VMgO3 (Cmcm, No. 63) / r²SCAN / shear modulus: 37 GPa / elastic modulus: 100 GPa
ZnCa3O4 (Cm, No. 8) / a photodiode's simulation (drift-diffusion, with HSE06's gap and AMSET on r2SCAN's bands) / PD bandwidth: 2.70 GHz / product of 3 dB bandwidth and QE: 2.70 GHz / J_sat: 225.1 A/cm² / quantum efficiency under 248 nm illumination: 100 %
InAl7As8 (F-43m) / r2SCAN+rVV10 / formation enthalpy: -0.57 eV atom⁻¹
M'-YTaO4 (P2/c) / HSE06 / aa component of the lattice thermal conductivity tensor at 300 K (phonon Boltzmann equation, DFT-HSE06): 6.33 W/m-K / bb component of the lattice thermal conductivity tensor at 300 K (BTE with HSE06 force constants): 3.88 W/m-K / lattice part of the thermal conductivity parallel to c at 300 K (Boltzmann transport theory, HSE06 hybrid DFT): 6.93 W/m-K / phonon mean free path at 50% cumulative lattice thermal conductivity at 300 K (BTE, HSE06): 16.8 nm / average lattice thermal conductivity without isotope scattering at 300 K from the Boltzmann transport equation using HSE06: 5.73 W/m-K / 4-phonon scattering normalised by total scattering for heat-transporting modes at 300 K (phonon Boltzmann equation, HSE06 hybrid DFT): 5.0 %
In2Sr3P4 (Pnnm, No. 58) / r²SCAN / electronic part of the relative permittivity at the r²SCAN level: 8.38
MgZn7O8 (P3m1) / Boltzmann equation in r2SCAN / max-to-min anisotropy ratio of the phonon thermal conductivity at 300 K from r²SCAN BTE calculations: 1.18 / smallest eigenvalue of the κL tensor at 300 K (r2SCAN-BTE): 27.21 W/m-K / mean phonon Γ/ω at 300 K (r2SCAN BTE): 0.90 % / average κL (r2SCAN, 300 K): 28.8 W/m-K
Ru3Ge7(110) slab (Im-3m, No. 229) / GGA-PBEsol / work function φ: 4.52 eV
ordered Hf0.5Zr2.5N2 (C2/m, No. 12) / the Boltzmann equation for a metal (on r2SCAN's electron-phonon coupling, with PBEsol's spin-orbit correction) / r2SCAN electron mean free path at 300 K, including any spin-orbit correction: 3.4 nm / ρph(300 K): 55.38 μΩ·cm / electrical resistivity of a square nanowire 8 nm wide at 300 K (r2SCAN, with any SOC correction): 44.0 μΩ·cm / r2SCAN Drude scattering time τ of electrons at 300 K, including any SOC correction: 7.7 fs / maximum-to-minimum directional resistivity ratio from r2SCAN with any spin-orbit coupling correction: 3.19 / lowest principal value of ρe-ph at 300 K from r2SCAN with any correction for spin-orbit interaction: 33.80 μΩ·cm
AlFe3C (R-3m, No. 166) / Meep, on r2SCAN / polarization extinction ratio (PER) of the wire grid at 248 nm: 32.3 dB / wire-grid transmission for the passed polarisation at 248 nm: 45 %
Zn2Hg2TeS3 (C2, No. 5) / r2SCAN's bands fitted to HSE06's (with spin-orbit coupling) / energy gap Eg of the band structure used, at the HSE06+SOC level: 1.26 eV
Pb4TlSe5 (I4/mmm, No. 139) / r²SCAN / crystal density: 8.14 g/cm^3 / energy relative to competing phases: 15 meV per atom / E_coh per atom: 3.20 eV atom⁻¹ / DOS at the Fermi level: 0.17 per eV per atom
NaYMgMoO6 (P21) / HSE06 / theoretical bandgap: 4.08 eV
Mg6IrBi2 (P-62m), (10-10) surface / r²SCAN / work function φ: 4.08 eV
Al2CuAgS4 (I-42m, No. 121) / r²SCAN / net spin moment: 0.00 Bohr magnetons per atom
BaZnSbF (P4/nmm) / r2SCAN+rVV10 / net spin moment: 0.00 Bohr magnetons per atom
MgHg4Te5 (I-4) / r²SCAN / electronic part of the relative permittivity at the r²SCAN level: 12.02
SnHfO4 (P2/c, No. 13) / r2SCAN+U / crystal density: 8.27 g/cm^3 / energy relative to competing phases: 29 meV per atom
Pt5Lu (Cmmm, No. 65) / anisotropic Eliashberg theory in r2SCAN / anisotropic Migdal–Eliashberg critical temperature Tc calculated with r²SCAN: 0.9 K
ZrCuSiAs-type ZnLaAsO, temperature: 300 / Boltzmann equation in r2SCAN / average κL (r2SCAN, 300 K): 6.2 W/m-K / smallest eigenvalue of the κL tensor at 300 K (r2SCAN-BTE): 3.18 W/m-K / max-to-min anisotropy ratio of the phonon thermal conductivity at 300 K from r²SCAN BTE calculations: 2.40 / mean phonon Γ/ω at 300 K (r2SCAN BTE): 1.96 % / relative coherence contribution to the lattice thermal conductivity at 300 K (BTE, r2SCAN): 2.49 %
Sr2La2MgSn3O12 (P1), temperature: 300, mass of: Sn, mass: 47.9 / Boltzmann equation in r2SCAN, with Sn's mass set to 47.9 / share of κ_lat due to interband phonon tunnelling at 300 K (r2SCAN, Boltzmann equation, mass substitution on one element): 14.51 % / r2SCAN BTE 4ph share of heat-carrying phonon scattering at T = 300 K with mass substitution on one element: 5.9 % / phonon mean free path at 50% cumulative lattice thermal conductivity at 300 K (BTE, r2SCAN, one element's mass changed): 68.9 nm / κL along a at 300 K (BTE, r2SCAN, one element's mass modified): 3.90 W/m-K / phonon thermal conductivity along the b axis at T = 300 K from r²SCAN Boltzmann transport calculations with the mass of one atomic species modified: 4.35 W/m-K / c-axis lattice thermal conductivity at 300 K from the Boltzmann transport equation in r2SCAN with the atomic mass of one element altered: 4.29 W/m-K
Zn5La(11-21) slab (P6/mmm, No. 191) / r²SCAN / work function φ: 3.78 eV
CaAlGe2 (P-3m1) / r2SCAN with the coupling to phonons / linear specific heat coefficient γel (r2SCAN, incl. any SOC correction): 0.84 mJ/(mol K²)
CaAs (P-62m, No. 189) / rev-vdW-DF2 / atomic volume: 26.0 Å³ per atom; vs experiment: volume 26.39 Å³/atom (diffraction)
IrAl2Si2 (C2/m) / r²SCAN / blueshift of the highest-frequency Raman-active mode under 1% linear compression: 22.9 cm-1
LiBeB (P21/m) / r²SCAN / electrical resistivity of a square nanowire 8 nm wide at 300 K (r2SCAN, with any SOC correction): 25.6 μΩ·cm / r2SCAN Drude scattering time τ of electrons at 300 K, including any SOC correction: 23.2 fs / electrical resistivity due to phonon scattering at 77 K in the Ziman approximation, using r2SCAN with any correction for spin-orbit interaction: 0.53 μΩ·cm / plasma frequency (r2SCAN, with any SOC correction): 4.08 eV / phonon-limited TCR at 300 K (r2SCAN, including any SOC correction): 0.504 % per K / resistivity anisotropy ρ_max/ρ_min: 1.34
K2MoO4 (C2/m) / r2SCAN+rVV10 / formation enthalpy: -2.30 eV atom⁻¹; vs experiment: formation enthalpy -1499 kJ/mol (monoclinic)
CaLi2Br4 (C2/m, No. 12) / r²SCAN / net spin moment: 0.00 Bohr magnetons per atom
AgSrP (P63/mmc, No. 194) / r²SCAN / electronic part of the relative permittivity at the r²SCAN level: 11.03
Ga5Ru6Ge (Cmmm, No. 65) / r²SCAN / shear modulus: 101 GPa / elastic modulus: 264 GPa
Sr2CuAs2O8 (C2/m, No. 12) / Boltzmann equation in r2SCAN+U / relative contribution of phonon coherences to the lattice thermal conductivity at 300 K (BTE, r2SCAN+U): 19.00 % / average frequency-normalised phonon broadening at 300 K from r2SCAN+U Boltzmann transport calculations: 5.00 %
Ga4Ni9Mn3 (P4/mmm, No. 123) / r²SCAN / shear modulus: 69 GPa / elastic modulus: 184 GPa
ScNi2O4 (I41/a, No. 88) / r²SCAN / largest local moment: 0.44 Bohr magnetons / magnetisation μ0M: 0.00 T / lowest energy among non-FM spin configurations, referenced to FM: -5 meV per magnetic atom